Task: estimate the PBEsol result for Na substituting for Sr in Sr2MgRhO6 (R-3) (1 in 6) (remark: not the ground state; doubtful).
Answer: lattice constant a 5.543 Å, lattice constant c 13.38 Å, mean distance from the doped site to its 12 nearest neighbours 2.781 Å and change in volume per atom -0.951 %

Task: estimate the HSE06 result for tetragonal intermetallic SrMgAg (100) (P4/nmm) (4.5 Å slab).
Answer: density of states within about 0.2 eV of the Fermi level 0.511 states/eV per atom

Q: What does SCAN+rVV10 give for the neutral Cu vacancy (site 3 of 3) in monoclinic intermetallic NiCu$_{3}$ (C2/m) (32 atoms/cell)?
A: The density of states within about 0.4 eV of the Fermi level is 0.542 states/eV per atom.

Task: estimate the LDA result for the neutral Cu vacancy in orthorhombic intermetallic Rh$_{3}$CuAl$_{4}$ (Pmmm) (32-atom supercell, referenced to the pure elements) (remark: doubtful: it includes the strain energy of another functional's geometry).
Answer: formation energy 0.51 eV

Experimentally, SiO2 (amorphous) has a mean surface energy of 0.27 J/m² (surface enthalpy).
Task: estimate the PBEsol result for a (001)-oriented surface of stishovite (silicon(IV) oxide) (9.4 Å slab).
Answer: surface energy 2.89 J/m2

Task: estimate the HSE06+D3(BJ) result for tetragonal Nb$_{8}$Se$_{3}$S (I4mm).
Answer: volume 16.9 Å³/atom

When AuSr2N (Cmcm) is measured, the volume is 23.61 Å³/atom (diffraction).
Q: What does PET-OMAD-S (machine-learned potential) give for AuSr2N (R-3m, rhombohedral)?
A: The volume is 23.3 Å³/atom.

Task: estimate the r2SCANh result for Ga6Al2As7Sb (Cm).
Answer: computed band gap 1.36 eV

Task: estimate the r2SCAN+SOC result for a Ta-on-Ti substitution (site 3 of 3) in rhombohedral hafnium niobium titanium carbide (HfNbTi$_{3}$C$_{5}$) (R3m) (1 out of 12).
Answer: density of states within about 0.4 eV of the Fermi level 0.224 states/eV per atom

Q: What does r2SCAN+SOC give for rhombohedral intermetallic BaAuZnIn (11-20) (R3m) (11.4 Å slab) (remark: doubtful: it includes the strain energy of another functional's geometry)?
A: The surface energy is 0.63 J/m2.

Task: estimate the HSE06 result for the (10-10) surface of MgAgCl3 (P-31m) (5.7 Å film).
Answer: computed smallest direct gap 4.849 eV

Q: What does PBEsol give for an Au-on-Ni substitution in tetragonal intermetallic Co$_{2}$Pt$_{3}$Ni (P4/mmm) (with 12.5% gold)?
A: The lattice constant a is 2.677 Å, the lattice constant c is 21.89 Å, the mean distance from the doped site to its 12 nearest neighbours is 2.703 Å and the change in volume per atom is 1.238 %.

Task: estimate the BEEF-vdW result for a sheet of HfSn2S4Se2 (C2/m) (1 layer).
Answer: formation energy -0.67 eV/atom

Q: What does r2SCAN+D3(BJ) give for rhombohedral SrCdAsI (R-3m)?
A: The mean electron effective mass is 0.16 m_e.

When W (Im-3m) is measured, the mean surface energy is 2.765 J/m².
Task: estimate the HSE06 result for the (110) surface of W (Pm-3n) (15.1 Å film) (remark: doubtful: it includes the strain energy of another functional's geometry).
Answer: surface energy 4.10 J/m2

Task: estimate the HSE06 result for Zr substituting for Sc (site 2 of 2) in ScInGaN3 (P3m1) (1 in 6) (remark: doubtful: it includes the strain energy of another functional's geometry).
Answer: substitution energy 1.19 eV